Task: estimate the r2SCAN meta-GGA result for the calcium vanadium tungsten oxide Ca2VWO6 (P2_1/c).
Answer: net spin moment 0.00 Bohr magnetons per atom

Task: estimate the r²SCAN+rVV10 result for As2Te2S (C2/m).
Answer: net spin moment 0.00 Bohr magnetons per atom

Q: What does r2SCAN meta-GGA give for the bismuth palladium oxide Bi2PdO4 (P4/ncc)?
A: The net spin moment is 0.00 Bohr magnetons per atom.

Q: What does r2SCAN meta-GGA give for the titanium vanadium nitride Ti3VN4 (Pm-3m)?
A: The net spin moment is 0.00 Bohr magnetons per atom.

Task: estimate the r²SCAN+rVV10 result for the magnesium aluminum sulfide MgAl2S4 (R-3m).
Answer: net spin moment 0.00 Bohr magnetons per atom

Task: estimate the r²SCAN+rVV10 result for ZnInAsSe (Pmn2_1).
Answer: net spin moment 0.00 Bohr magnetons per atom

Task: estimate the r²SCAN+rVV10 result for C2O2N2Br2 (P2_1/c).
Answer: net spin moment 0.00 Bohr magnetons per atom

Task: estimate the r2SCAN meta-GGA result for the zinc cobalt tungsten nitride Zn17CoW18N36 (P-3m1) (remark: the magnetic order is undecided).
Answer: net spin moment 0.00 Bohr magnetons per atom

Task: estimate the r²SCAN+rVV10 result for GaSiSe3 (R-3).
Answer: net spin moment 0.00 Bohr magnetons per atom

Q: What does vdW-DF-cx give for Sr2Bi2Te5 (P-3m1)?
A: The net spin moment is 0.00 Bohr magnetons per atom.

Task: estimate the r2SCAN meta-GGA result for the manganese iron germanide Mn4FeGe3 (P-6c2).
Answer: net spin moment 1.87 Bohr magnetons per atom
Measurements on Mn0.8Fe0.2Ge0.6 (alloy, P63/mcm) find a saturation moment per atom of 1.469 μB (saturation moment per metal atom).

Task: estimate the r2SCAN meta-GGA result for the cadmium beryllium telluride CdBe4Te5 (I-4m2).
Answer: net spin moment 0.00 Bohr magnetons per atom